| Crystal | Symmetry | System | Theory | Calculated band-gap energy [eV] | expt. |
|---|---|---|---|---|---|
| SrCaTi₂N₄ | P4mm | - | DFT-PBEsol | 0.70 | - |
| MnPtSe₄ | P-1 | - | r2SCAN+rVV10 | 0.00 | - |
| Ca₄BiSe₂I | I4/mmm | - | DFT-HSE06 | 1.84 | - |
| Y₂CuO₂ | I4/mmm | using the Y₂AuO₂ cell parameters | r2SCAN+D3(BJ) | 0.00 | - |
| InGaPSb | R3m | +2.4% uniaxial strain along [0001] | DFT-HSE06 | 0.00 | - |
| La₂Au | R-3m | using the La₂Rh cell parameters | vdW-DF3-opt2 | 0.00 | - |
| TiV₄W | F-43m | ε_biax = -1% in the (001) plane | DFT-HSE06 | 0.00 | - |
| B20 NiSi | - | +1.2% strain applied along the [111] axis | DFT-PBEsol | 0.00 | unstrained NiSi (Pnma): band gap = 0 eV (metallic, no gap) |
| Zr2AgAuZn2 | P-6m2 | at 5 GPa | DFT-HSE06 | 0.00 | - |
| wurtzite GaP | - | ε_biax = +1.5% in the (11-20) plane | DFT-HSE06 | 2.05 | GaP (P63mc): band gap = 2.19 eV (nanostructure, film, 10 K, photoluminescence excitation) |
| Ga₂Al₂As₃P | Fmm2 | - | DFT-HSE06 | 2.00 | - |
| Ga2Al2As3Sb | Cmm2 | +3% uniaxial strain along [010], other dimensions held | MN15 | 2.13 | - |